First-principles data

- triclinic WMo₂ (P1̄, no. 2), -3% biaxial strain parallel to (010): DFT-PBEsol theoretical energy gap 0.0 eV
- MgZn5S4Te2 (Cm): DD-r2SCANH theoretical energy gap 2.5 eV
- orthorhombic HfSnO₄ (Cmmm, no. 65): DD-RSH-CAM theoretical energy gap 5.5 eV
- rhombohedral MgZnO₂ (R3m, no. 160): DFT-HSE06 theoretical energy gap 3.4 eV [observed: MgZnO2 (alloy, P63mc): band gap 4.5 eV (film)]
- hexagonal Sc₃Pd₂Zn₃ (P6̄2m, no. 189): HSE12s theoretical energy gap 0.0 eV
- tetragonal MgCu₄Zn₂Ga (P4/mmm, no. 123): DFT-HSE06 theoretical energy gap 0.0 eV
- tetragonal AgBiOTe (P4/nmm, no. 129), strained +2.25% in shear between [001] and [110]: DFT-HSE06 theoretical energy gap 0.6 eV
- tetragonal TaHfSi₂P₂ (P4mm, no. 99): DFT-HSE06 theoretical energy gap 0.0 eV
- monoclinic Cu₂NiSiO₄ (P2/m, no. 10), under uniaxial strain of +1.6% in the [001] direction, other dimensions fixed: PBE0 theoretical energy gap 3.6 eV
- trigonal ZrSn₅O₃ (P31m, no. 157): optB88-vdW theoretical energy gap 0.0 eV
- cadmoselite (CdSe), +1% biaxial strain parallel to (101̄0): DFT-HSE06 theoretical energy gap 1.5 eV [observed: unstrained CdSe (hexagonal, P63mc): band gap 1.74 eV]
- monoclinic SrSbS₂Cl (C2/m, no. 12): DFT-HSE06 theoretical energy gap 2.2 eV